compound & symmetry & system & theory & remark & result & measured \\
\hline
BaMgPt & P4/nmm & - & r2SCAN & - & volume 27 A^3/atom & - \\
trigonal Mo$_3$N$_3$H & P$\bar{3}$m1 & pH: 0 & RPBE & - & H adsorption potential (RPBE) 1.48 V; RPBE electrosorption valence of hydrogen 0.70 & - \\
monoclinic BaIn$_4$O$_7$ & C2/c & - & r2SCAN & - & G 16 GPa; elastic modulus 45 GPa & - \\
NiAs-type CrSb & - & - & r2SCAN+rVV10 & - & volume 21 A^3/atom & volume 19.88 Å³/atom (diffraction) \\
hexagonal CsTa14Si14N35 & P-6, #174 & - & r2SCAN & the magnetic order is undecided & net magnetization 0.1 Bohr magnetons per atom & - \\
tetragonal ZnAl$_2$GeAs$_4$ & I$\bar{4}$ & - & r2SCAN+rVV10 & - & compression modulus 75 GPa & - \\
RbY2Au4 & I4/mmm & (001) surface & r2SCAN & - & surface energy per unit area 0.3 J/m^2 & - \\
monoclinic NiCr$_2$O$_7$ & P2$_1$ & - & r2SCAN+U & - & volume 15 A^3/atom & - \\
tetragonal RbIn$_8$As$_7$Te$_2$ & P$\bar{4}$m2 & - & HSE06 & - & calculated VBM–CBM gap 0.5 eV & - \\
TiTa6V12WS38 & P3 & - & r2SCAN & - & ρ$_{calc}$ 4.67 g/cm^3; E$_{coh}$ 5.07 eV/atom; DOS at the Fermi level 0.199 per eV per atom & - \\
Li2PaCl6 & P-31c & - & r2SCAN+rVV10 & - & volume 24 A^3/atom & - \\
LiCa2IBr2ClF & P1 & - & HSE06 & - & calculated smallest direct gap 5.69 eV & - \\
RaGa4O7 & P63/m & - & r2SCAN & - & ρ$_{calc}$ 6.57 g/cm^3; energy above the convex hull of competing phases -3 meV atom⁻¹; E$_{coh}$ 5.01 eV/atom & - \\
trigonal CaZn$_2$P$_2$ (01$\bar{1}$1) & P$\bar{3}$m1 & - & r2SCAN & - & ionization energy 4.0 eV & CaZn2P2 (P-3m1): ionisation energy 5 eV (powder, photoelectron yield spectroscopy) \\
hexagonal Zr$_5$Si$_3$C (11$\bar{2}$2) & P6$_3$/mcm & - & r2SCAN & - & surface energy per unit area 1.9 J/m^2 & - \\
monoclinic AcCuAs$_2$ (101) & P2$_1$/m & - & r2SCAN+rVV10 & - & surface energy per unit area 1.0 J/m^2 & - \\
rhombohedral Al$_{14}$Sb$_{17}$ & R3m & - & r2SCAN+rVV10 & - & G 28 GPa; elastic modulus 71 GPa & - \\
hexagonal Lu$_3$CuGeS$_7$ & P6$_3$ & - & r2SCAN & - & volume 20 A^3/atom & - \\
cubic ZnBe$_3$Te$_4$ & P$\bar{4}$3m & - & HSEsol & - & calculated smallest direct gap 2.58 eV; calculated E$_g$ (with SOC) 2.26 eV; ρ$_{calc}$ 5.36 g/cm^3; energy above the convex hull of competing phases 20 meV atom⁻¹ & - \\
orthorhombic Cd$_8$SnSi$_3$O$_{16}$ & C222 & - & HSE06 & - & volume 13 A^3/atom & - \\
hexagonal CrIr & P$\bar{6}$m2 & - & revTPSS & - & E$_{form}$ -0.1 eV/atom & - \\
orthorhombic Cs$_3$GaCrN$_4$ & Pnna & - & HSE06 & - & calculated smallest direct gap 1.83 eV & - \\
orthorhombic Sb$_2$SeS$_2$ & Pnma & - & HSE06 & - & calculated VBM–CBM gap 0.7 eV & Sb2SeS2 (alloy, Pnma): band gap 1.42 eV (film, optical transmission) \\
triclinic Ba$_7$LaMnNb$_{15}$O$_{48}$ & P1 & - & r2SCAN & the magnetic order is undecided & net magnetization 0.0 Bohr magnetons per atom & - \\